DFT results

formula; space group; system; functional; remark; result; observed
LiSrCaMg₂AlN₄; P2/m, No. 10; gap: HSE06, wavelength: 589, thickness: 500; r2SCAN with independent particles and HSE06's gap, at long wavelengths; -; "n(0) (IPA) 2.17; independent-particle birefringence Δn in the long-wavelength limit 0.071"; -
NaSr4SiS4; P-4b2; no spin; r²SCAN; -; "density 3.25 g/cc; atomization energy per atom 4.41 eV per atom"; -
Mg₂AlNbO₆; R3, No. 146; -; DFT-LDA; -; density 4.45 g/cc; -
AgO; P21/c; -; r²SCAN; -; "density 7.60 g/cc; E_hull (compound itself excluded from the hull) -34 meV/atom; atomization energy per atom 3.01 eV per atom"; density 7.4 g/cm³ (pycnometer)
TiB₂O₅; Pbcn, No. 60; -; HSE; -; computed band-gap energy 5.0 eV; -
As₂O₅; Pnma, No. 62; -; r2SCAN+rVV10; -; formation energy per atom -1.2 eV per atom; As2O5 (P212121): formation enthalpy -924.9 kJ/mol, or -1.369 eV/atom
K₂NaRuO₅; P3₁, No. 144; -; r²SCAN; -; first-step weight loss due to O₂ release 2.8 %; -
HgMoO₄; Cmcm, No. 63; -; r2SCAN+U; -; computed Eg^dir 2.60 eV; -
ZrNiSn; Pnma, No. 62; -; r²SCAN; -; net spin moment 0.2 Bohr magnetons per atom; -
PdSi₉; I4̄m2, No. 119; -; r²SCAN; -; net spin moment 0.0 Bohr magnetons per atom; -
Ti₃In₂Pb; Pmma, No. 51; -; r²SCAN; -; average volume per atom 20 Å³ per atom; -
MgAl2SnN4; Pc; interstitial H; r²SCAN; -; "Eb of one added H atom -1.84 eV; volume change on inserting one H atom 9.4 Å3; difference in total cell magnetic moment (with minus without one interstitial H atom) 0.96 μ_B"; -
defect chalcopyrite HgAl₂Te₄; -; Ag at an interstitial site (Agᵢ); r2SCAN+rVV10; sensitive to the k-mesh, may include the filling of a band; Eb of one added Ag atom -1.11 eV; -
LaSn₂Se₂I₃; Cmcm, No. 63; (010)-oriented surface; r²SCAN; -; valence band maximum below the vacuum level 5.5 eV; -
CuFeS₂; Pna2₁, No. 33; (100)-oriented surface, slab: large; the study of adsorption in HSE06 (starting from r2SCAN's structures); -; NH₃ adsorption energy (HSE06) -1.34 eV; -
FeZrN₂; R3̄m, No. 166; -; r²SCAN; -; "highest magnetic moment on any atom 3.54 μ_B; magnetization 0.00 T; magnitude of the spin polarization at the Fermi level 0.00 %; energy change from FM to the most stable non-FM ordering -36 meV per magnetic atom"; -
KNOF₂; Pnma, No. 62; -; r2SCANh; -; formation energy per atom -1.4 eV per atom; -
LiTaTeO₆; P3̄1c, No. 163; -; r²SCAN; -; formation energy per atom -2.0 eV per atom; -
Ba₆Ca₄V₆O₂₅; P3̄, No. 147; (011̄2)-oriented surface; r²SCAN; -; E_surf 0.7 J/m^2; -
pyrochlore La₂Sn₂O₇; -; -; r²SCAN; -; formation energy per atom -2.8 eV per atom; formation enthalpy -3091 kJ/mol (drop solution calorimetry with the oxides' enthalpies)
Ba₄PoS₃; C2/m, No. 12; -; HSE; -; "computed Eg^dir 2.37 eV; computed band gap with SOC 1.75 eV"; -
ScSbS₃; Pnma, No. 62; -; r²SCAN; -; E_hull (compound itself excluded from the hull) 1 meV/atom; -
RuTaO₄; Cmmm, No. 65; (100)-oriented surface; r²SCAN; -; WF 5.4 eV; -
ThMo₆Se₈; R3̄, No. 148; -; r²SCAN; -; bulk elastic modulus 90 GPa; -